First-principles data

trigonal CuGaTe2(11-20) surface (No. 156) (film 6.4 angstroms in thickness) was studied in hybrid DFT (HSE06), where its calculated Eg^dir equals 1.439 eV. Experiment gives bulk CuGaTe2 (I-42d) a band gap of 1.24 eV (at about 300 K).